Compound & Space group & Functional & Remark & Result & expt. \\
\hline
hexagonal Nb₂ZrN₂ & P6₃/mmc & DFT (PBEsol) & - & energy of formation -1.29 eV/atom & - \\
hexagonal CoMoP₂ & P6₃/mmc & DFT (r2SCAN) & - & bulk modulus 221 GPa & - \\
BiTa3O9 & P21/m & hybrid DFT (HSE06) & - & volume 13.0 Å³/atom & - \\
tetragonal AlFeAc₂O₆ & P4/mbm & r2SCAN+U & - & energy of formation -3.26 eV/atom & - \\
cubic Y₂O₃ & - & r2SCANh & - & volume 14.9 Å³/atom & volume 14.87 Å³/atom (diffraction) \\
monoclinic RuCa₂O₅ & C2 & DFT (r2SCAN) & - & density 4.52 g/cm³; energy above competing phases 47 meV/atom; cohesive energy 5.25 eV/atom & - \\
rhombohedral BeCO₃ & R3̄c & DFT (r2SCAN) & - & bulk modulus 169 GPa & - \\
Fe2ScSbS5 & P1 & r2SCAN+rVV10 & - & volume 21.5 Å³/atom & - \\
rhombohedral InGeO & R3̄m & DFT (r2SCAN) & - & density 5.40 g/cm³; energy above competing phases 350 meV/atom; cohesive energy 3.72 eV/atom; states at Fermi level 0.03 per eV per atom & - \\
cubic CuCoFe₂ & Fm3̄m & DFT (r2SCAN) & - & volume 11.7 Å³/atom & - \\
Al2HfN3 & P63mc & DFT (r2SCAN) & - & energy of formation -1.43 eV/atom & - \\
orthorhombic Fe₂Mn₂Hf₂Si₅ & Ibam & DFT (r2SCAN) & - & net moment 0.00 μB/atom & - \\
K2Ba4Fe4Sn3O17 & R32 & hybrid DFT (HSE06) & - & energy of formation -2.04 eV/atom & - \\
Mn2ZnSi3 & Amm2 & DFT (r2SCAN) & - & bulk modulus 205 GPa & - \\
BaOsO3 & P63/mmc & DFT (PBEsol) & - & net moment 0.00 μB/atom & - \\
tetragonal Sn₂CdAs₂(112) & I4₁/amd & r2SCAN+rVV10 & - & work function 4.91 eV & - \\
monoclinic Sc₂Ni₂Te₅ & C2/m & r2SCAN+rVV10 & - & volume 26.9 Å³/atom & - \\
chalcopyrite SnCdSb₂(111) & - & r2SCAN+rVV10 & - & surface energy 0.62 J/m2 & - \\
monoclinic WO₄B & C2/m & r2SCAN+U & - & theoretical band gap 0.83 eV & - \\
tetragonal CoFe₂Mn & I4/mmm & DFT (r2SCAN) & - & shear modulus 86 GPa; Young's modulus 217 GPa & - \\
tetragonal PtNiZn₂S₄ & P4₂nm & r2SCAN+rVV10 & - & density 5.74 g/cm³; cohesive energy 3.99 eV/atom; states at Fermi level 0.061 per eV per atom & - \\
Ti2AuGa & Cmcm & DFT (r2SCAN) & - & density 9.21 g/cm³; energy above competing phases -12 meV/atom; cohesive energy 4.42 eV/atom; states at Fermi level 0.42 per eV per atom & - \\
tetragonal Ga₇FeMn₂N₁₀ & P4̄m2 & DFT (r2SCAN) & the magnetic order is undecided & largest atomic moment 3.19 μB; magnetisation 0.16 T; size of the spin polarisation at Fermi level 100 % & - \\
Sr2NiIrO6 & C2/m & r2SCAN+U & - & net moment 0.00 μB/atom & - \\
orthorhombic Ru₂MgO₅ & Pmn2₁ & DFT (r2SCAN) & - & energy of formation -1.60 eV/atom & - \\
rhombohedral In₂GdO₄ & R3m & DFT (r2SCAN) & - & largest atomic moment 6.85 μB; magnetisation 0.00 T; lead of parallel spins over the best other order -3 meV per magnetic atom & - \\
rhombohedral Ti₅Hf₂ & R3̄m & DFT (PBEsol) & - & net moment 0.00 μB/atom & - \\
monoclinic V₂MgSe₄ & Cm & r2SCAN+rVV10 & - & volume 20.2 Å³/atom & - \\
monoclinic GeSi₂O₂ & C2 & DFT (r2SCAN) & - & energy of formation -1.74 eV/atom & - \\
monoclinic VNiF₄ & P2/c & r2SCAN+U & - & largest atomic moment 2.26 μB; magnetisation 0.00 T; lead of parallel spins over the best other order -37 meV per magnetic atom & - \\
trigonal NbSbSe₄ & P3 & r2SCAN+rVV10 & the magnetic order is undecided & largest atomic moment 0.53 μB; magnetisation 0.07 T; size of the spin polarisation at Fermi level 53 %; lead of parallel spins over the best other order 0.0 meV per magnetic atom & - \\
tetragonal In₂C & I4̄m2 & DFT (r2SCAN) & - & volume 23.8 Å³/atom & - \\